First-principles data

1. cubic dimagnesium stannide, under 0.5 GPa: PET-OMAD-S (machine-learned potential) arithmetic mean of the Voigt and Reuss shear moduli 22.07 GPa, Young's modulus E in the Hill approximation 57.02 GPa, c11 69.98 GPa, c12 33.38 GPa, c44 25.02 GPa, ν_VRH 0.291; vs observed: Mg2Sn (Fm-3m) at ambient pressure: shear modulus = 34.2 GPa (Voigt average from measured stiffnesses), C11 = 82.4 GPa, C12 = 20.8 GPa (sound velocities), C44 = 36.6 GPa (300 K)
2. zinc monoselenide, under biaxial strain of +2% in the (111) plane: DFT-PBEsol cell volume per atom 23 Å^3/atom; vs observed: unstrained ZnSe (F-43m): volume = 22.55 Å³/atom (diffraction)
3. C15 LaPt2 (space group Fd-3m): DFT (r2SCAN) electron-phonon coupling constant λ 0.210, 300 K electron mean free path 10.02 nm
4. scandium monoarsenide (space group Fm-3m), with the lattice vectors of ScSb: DFT-PBEsol near-Fermi-level density of states (DOS, window half-width ≈ 0.2 eV) 0.140 states/eV per atom, direction-averaged ω_p 2.190 eV, orientationally averaged ρλ figure of merit 60.37 10⁻¹⁶ Ω m²